DFT results

At the r2SCAN meta-GGA level, ThFeCo3Ir (space group P-6m2) shows a V/N of 15.4 Å3/atom.
At the r2SCAN+rVV10 level, Nb2MoTe4 (space group P-1) shows a V/N of 27.2 Å3/atom.
At the r2SCAN meta-GGA level, NbGe6 (space group P-1) shows a V/N of 20.3 Å3/atom.
According to r2SCAN meta-GGA, Ti3CrAl2N2 (space group P63/mmc) has a V/N of 12.7 Å3/atom.
At the DFT (PBEsol) level, Mn5N (space group P-6m2) shows a V/N of 9.4 Å3/atom.
According to r2SCAN+U, MnCrO3 (space group P-1) has a V/N of 10.0 Å3/atom.
According to r2SCAN meta-GGA, Sr3Au2O4 (space group P-3m1) has a V/N of 20.9 Å3/atom.
At the r2SCAN meta-GGA level, LaAu2InO4 (space group P-1) shows a V/N of 16.2 Å3/atom.
According to r2SCAN meta-GGA, Ti2CrSn4 (space group C2/m) has a V/N of 21.6 Å3/atom.
According to r2SCAN meta-GGA, SrPtAs2O5 (space group P21/c) has a V/N of 16.7 Å3/atom.
According to r2SCAN+rVV10, siderotil (FeSO4·5H2O) has a V/N of 8.4 Å3/atom.
At the r2SCAN meta-GGA level, TaMo2C2 (space group Pnma) shows a V/N of 11.9 Å3/atom.
At the r2SCAN+rVV10 level, BiTi2O6 (space group P-62m) shows a V/N of 12.3 Å3/atom.
According to r2SCAN meta-GGA, In3O4 (space group P21/c) has a V/N of 14.8 Å3/atom.
According to r2SCAN meta-GGA, Ba3SrCu2Se4 (space group P21/m) has a V/N of 30.7 Å3/atom.
Measurements on CuO (C2/c) find a volume of 9.85 Å³/atom (diffraction). At the r2SCAN+U level, monoclinic copper(II) oxide (space group C2/c) shows a V/N of 10.7 Å3/atom.
According to r2SCAN meta-GGA, K3BN2 (space group P21/c) (no spin) has a V/N of 19.4 Å3/atom.
According to r2SCAN+rVV10, MgAgBi (space group Pnma) has a V/N of 23.6 Å3/atom.
According to r2SCAN+rVV10, tin monoarsenide (space group C2/m) (spin polarization neglected) has a V/N of 27.9 Å3/atom.
According to r2SCAN+U, Fe2InO4 (space group Cm) has a V/N of 12.1 Å3/atom.
At the r2SCAN+rVV10 level, Al3NTe3 (space group P1) shows a V/N of 26.4 Å3/atom.
According to r2SCAN+rVV10, Ge2TeS6 (space group C2) has a V/N of 24.9 Å3/atom.
At the r2SCAN meta-GGA level, Co4Sn5 (space group C2/m) shows a V/N of 24.6 Å3/atom.
At the r2SCAN meta-GGA level, Cr2Si (space group P42/mmc) shows a V/N of 11.8 Å3/atom.